Calculations on Co2PtPd (space group P4/mmm) with HSE06 (remark: doubtful: the cell isn't fully relaxed; without LO-TO splitting) yield a top zone-centre optical mode of 216 cm-1. In experiments on CaMoO4 (scheelite, I41/a), the highest zone-centre phonon is 880 cm⁻¹ (powder, Raman). With PET-OMat-S (machine-learned potential), we obtain for CaMoO4 (space group P21/c) (remark: without LO-TO splitting) a top zone-centre optical mode of 899 cm-1. With PBEsol, we obtain for LaMgNi₂Ga₂ (space group P3̄m1, no. 164) (under 9 GPa pressure) (remark: without LO-TO splitting) a top zone-centre optical mode of 338 cm-1. Calculations on Sr₂Cd₂SiGe (space group P4mm, no. 99) with HSE06 (remark: without LO-TO splitting) yield a top zone-centre optical mode of 225 cm-1.